Simulation summary

- tetragonal LaOs₂Si₂ [I4/mmm, tetragonal]: MACE-MPA-0 (machine-learned potential) maximum zone-centre phonon frequency ω_max of the modelled cell 343.7 cm-1
- cubic Cs₂LiBiCl₆ [Fm3̄m, cubic]: DFT (PBEsol) volume 29 Å3/atom
- TaNb2Si2C5 [P3m1]: HSE06 hybrid DFT (remark: without LO-TO splitting) maximum zone-center phonon frequency (no LO-TO splitting) 820 cm-1
- AlGaSe5 [I-4]: HSE06 hybrid DFT (remark: doubtful) m_e* 0.56 m_e
- tetragonal ordered CuIn₀.₅Ga₀.₅Se₂ [I4̄2m, tetragonal]: r2SCAN meta-GGA wavenumber of the lowest-lying optical phonon at the Brillouin zone centre (negative if imaginary) 56.84 cm-1, Tr(κ_L)/3 at 300 K 6.765 W/m-K, lattice thermal conductivity κ_L along c at 300 K 6.388 W/m-K, Tr(κ_L)/3 at 300 K with zero isotopic mass variance 6.818 W/m-K
- tetragonal Cs₂MoOBr₅ [I4mm, tetragonal], -3% biaxial strain in the (001) plane: AM05 volume 33 Å3/atom
- tetragonal Ir₃Ge [I4/mcm, tetragonal]: HSE06 hybrid DFT compression modulus 323 GPa
- tetragonal GeSi₅ [I4̄m2, tetragonal]: B1WC calculated band gap 1.2 eV
- cubic AuIn₂ [Fm3̄m, cubic]: r2SCAN meta-GGA volume 24 Å3/atom [expt.: volume = 22.91 Å³/atom (diffraction)]
- monoclinic ordered Al₀.₅In₀.₅As₀.₂₅Sb₀.₇₅ [C2, monoclinic]: EV93 m_e* 0.07 m_e
- orthorhombic Cu₅Ge [Cmmm, orthorhombic], on the lattice of Cu5Si: r2SCAN+D3(BJ)-ATM electronic DOS in a window of about ±0.2 eV centered on the Fermi energy 0.287 states/eV per atom
- trigonal Na₂ThSb₂ [P3̄m1, trigonal]: HSE06 hybrid DFT wavenumber of the lowest-lying optical phonon at the Brillouin zone centre (negative if imaginary) 87.96 cm-1
- YTiMoIr2 [I-4m2]: HSE06 hybrid DFT electronic DOS in a window of about ±0.2 eV centered on the Fermi energy 0.565 states/eV per atom
- rhombohedral WGa₂ [R3̄m, rhombohedral]: HSE06 hybrid DFT enthalpy of formation 0.6 eV atom⁻¹
- rock-salt ZrN, -0.8% biaxial strain in the (111) plane: r2SCAN meta-GGA length of lattice vector a 4.573 Å, volumetric mass density 7.310 g cm⁻³, ⟨d_NN⟩ 2.286 Å, d_min(Zr–first shell) 2.286 Å, longest Zr bond length in the first coordination shell 2.286 Å, out-of-plane strain ε_⊥ for the (111) orientation 0.722 % [expt.: unstrained ZrN (NaCl type, Fm-3m): a = 4.567 Å; unstrained ZrN (rocksalt, Fm-3m): density = 7.3 g/cm³ (X-ray density)]
- orthorhombic ordered Cd₀.₅Zn₀.₅S₀.₅Se₀.₅ [Pmm2, orthorhombic], +2.4% biaxial strain in the (001) plane, other dimensions held: rSCAN calculated band gap 1.3 eV [expt.: Cd0.5Zn0.5S0.5Se0.5 (wurtzite, P63mc): band gap = 2.45 eV (film, 300 K, optical transmission)]
- monoclinic Co₅Ge [P2/m, monoclinic]: AM05 electronic DOS in a window of about ±0.4 eV centered on the Fermi energy 1.314 states/eV per atom, spin polarization near E_F -55.05 %, maximum local spin moment 1.424 Bohr magnetons
- orthorhombic SiS2 [Ibam], -1.5% uniaxial strain along [010]: PBEsol+D3(BJ) (remark: doubtful: it relaxed to a cell whose proportions differ from the given one's by over 8%) strain energy 0.113 meV per atom, uniaxial stress (tension positive) -0.083 GPa
- tetragonal Ti₂ZrAl₅ [I4/mmm, tetragonal]: r2SCAN meta-GGA volumetric mass density 4.027 g cm⁻³, ⟨d_NN⟩ 2.763 Å, length of lattice vector a 3.999 Å, lattice parameter c 16.60 Å, ⟨d_NN⟩ (Zr site, 12-fold coordination) 2.902 Å
- cubic YRhTe [F4̄3m, cubic], -1.6% biaxial strain in the (111) plane: PBEsol on HSE06 bands + SOC orientation-averaged electron mobility at 300 K 415.4 cm² V⁻¹ s⁻¹, average electron mobility in the strained plane at 300 K 242.9 cm² V⁻¹ s⁻¹, out-of-plane electron mobility at 300 K under in-plane strain 760.4 cm² V⁻¹ s⁻¹, orientation-averaged mobility of holes at 300 K 1040 cm² V⁻¹ s⁻¹, 300 K average hole mobility in the plane of the applied strain 1245 cm² V⁻¹ s⁻¹, mobility of holes along the normal to the strained plane at T = 300 K 628.6 cm² V⁻¹ s⁻¹
- rhombohedral ordered In₀.₇₅Ga₀.₂₅Se [R3m, rhombohedral]: HSE06+D3(BJ) enthalpy of formation -0.6 eV atom⁻¹
- rhombohedral ordered AuGaSe₁.₅Te₀.₅ [R3m, rhombohedral], on the lattice of Tl2Ga2Se3Te: rVV10 electronic DOS in a window of about ±0.2 eV centered on the Fermi energy 0.423 states/eV per atom
- monoclinic ordered Zr₀.₅Ti₀.₅Si₂ [C2/m, monoclinic]: r2SCAN+SOC (remark: doubtful: it includes the strain energy of another functional's geometry) enthalpy of formation -0.3 eV atom⁻¹
- Hf3TeSe8 [R-3m]: rVV10 wavenumber of the lowest-lying optical phonon at the Brillouin zone centre (negative if imaginary) 22.61 cm-1